Simulation summary

Within r²SCAN, CuAu₂Pt₃ (P-3m1, #164) (-1% uniaxial deformation along [1-100]) is found to have a lowest ω_opt(Γ) (< 0 if imaginary) of 26.25 cm-1.
Within OFR2, Al₄InP₅ (R3m, #160) (under 1.5 GPa) is found to have a calculated E_gap of 1.15 eV.
Within GGA-PBEsol, ZnHg₂CdS₄ (Cm, #8) is found to have a volume per atom of 23.5 Å3/atom.
Cr₇Ta (I4/mmm, #139) was studied in PET-OMat-S (machine-learned potential), where its lowest ω_opt(Γ) (< 0 if imaginary) equals 147.8 cm-1.
Within GFN1-xTB (tight binding), 6H-SiC (P63mc) (+1% biaxial strain in the (10-10) plane, other dimensions held) is found to have a calculated lowest direct bandgap of 2.942 eV. As measured, unstrained SiC (cubic, F-43m) has a smallest direct gap of 6.0 eV (300 K).
Within r²SCAN, InZnPdRh (Cmm2, #35) is found to have a lattice parameter along the a axis of 4.335 angstrom, a b of 4.344 angstrom, a unit cell dimension c of 6.477 angstrom, a crystal density of 10.61 g/cm3, a mean NN distance of 2.657 angstrom and an In–neighbour distance averaged over the 14 closest atoms of 2.929 angstrom.
Within GGA-PBEsol, CaZrP (P4/nmm) is found to have a second-order elastic constant C33 of 134.5 GPa, a second-order elastic constant C44 of 47.93 GPa, a ħω_p (directional average) of 3.032 eV, an intraband plasma frequency ω_p (E ∥ ab) of 3.651 eV, an intraband plasma frequency ω_p (E ∥ c) of 0.954 eV and a ρ_0λ averaged over transport directions of 27.45 10⁻¹⁶ Ω m².
Zr₂TiHfN (Pmmm, #47) was studied in LDA, where its volume per atom equals 16.5 Å3/atom.
Within LDA, MgS (P4/nmm) is found to have a volume per atom of 19.0 Å3/atom. Experimentally, MgS (Fm-3m) has a volume of 17.61 Å³/atom (diffraction).
Pt₂Sn₃S₈Se₂ (P3m1, #156) was studied in DD-r2SCANH, where its calculated E_gap equals 1.23 eV.
Al5AsSb4 (R3m) (-2.4% biaxial strain in the (0001) plane) was studied in GGA-PBEsol, where its volume per atom equals 27.1 Å3/atom.
PbCdCu₂Se₂Te₂ (Fmm2, #42) (under 2 GPa) was studied in GGA-PBEsol, where its calculated E_gap equals 0.00 eV.
Within vdW-DF2, Sn₂CuAu₂Ni (Immm, #71) is found to have a D(E) averaged from about 0.2 eV below to about 0.2 eV above E_F of 0.559 states/eV per atom.
TiS (P-6m2, #187) was studied in CHGNet 0.3.0 (machine-learned potential), where its lowest ω_opt(Γ) (< 0 if imaginary) equals 198.1 cm-1.
Sn₈GeSi (I-4, #82) was studied in HSE, where its D(E) averaged from about 0.4 eV below to about 0.4 eV above E_F equals 0.026 states/eV per atom, its Γ-point frequency of the computational cell's topmost phonon branch equals 330.9 cm-1 and its excess enthalpy over a mechanical mixture of I-4 Ge₉Si and I-4 Sn₉Si equals 10.33 meV per atom.
Within HSE, In₄RbI₅ (I4/m, #87) (remark: doubtful: it includes the strain energy of another functional's geometry) is found to have a ΔH_f of -0.80 eV per atom.
Within HSE, BaSrAs2 (P-6m2) (on the lattice of BaCaAs2) is found to have a calculated E_gap of 0.55 eV.
TiLi₂Se₃ (Imm2, #44) was studied in GGA-PBEsol, where its modulus of rigidity (Hill average) equals 7.03 GPa, its E_VRH equals 19.54 GPa, its VRH Poisson's ratio equals 0.389, its polycrystalline longitudinal sound velocity equals 3.348 km/s and its transverse sound velocity v_t of the polycrystalline aggregate equals 1.427 km/s.
Co6Zn3Si2Ge (Cmmm) was studied in LDA, where its D(E) averaged from about 0.4 eV below to about 0.4 eV above E_F equals 0.543 states/eV per atom and its excess enthalpy over a mechanical mixture of P4/mmm Co₂ZnSi and P4/mmm Co₂ZnGe equals 10.67 meV per atom.
Y₂SiS (R-3m, #166) was studied in HSEsol, where its Debye temperature from elastic wave velocities equals 384.1 K.
TaRbSCl₄ (C2, #5) was studied in LDA (remark: doubtful), where its hole eff. mass (directional harmonic avg.) equals 1.980 m_e.
Within PET-OMat-S (machine-learned potential), Mg₂Cd₃S₃Se₂ (R3m, #160) is found to have a lowest ω_opt(Γ) (< 0 if imaginary) of 29.15 cm-1, an average lattice thermal conductivity at 300 K of 7.959 W m⁻¹ K⁻¹, a κ_ph(300 K) perpendicular to the c axis of 8.885 W m⁻¹ K⁻¹, a κ_L along the c axis at 300 K of 6.107 W m⁻¹ K⁻¹ and an average κ_L at 300 K (isotopically pure) of 8.194 W m⁻¹ K⁻¹.
AlPdBaSi₂ (I-4m2, #119) was studied in GGA-PBEsol, where its ρλ figure of merit for basal-plane transport equals 18.33 10⁻¹⁶ Ω m², its ρλ along the c-axis equals 28.80 10⁻¹⁶ Ω m², its VRH Poisson's ratio equals 0.257, its polycrystalline longitudinal sound velocity equals 5.284 km/s, its transverse sound velocity v_t of the polycrystalline aggregate equals 3.021 km/s and its Debye temperature from elastic wave velocities equals 371.3 K.
HfW2O8 (P-3m1) was studied in vdW-DF-C09, where its calculated lowest direct bandgap equals 3.703 eV.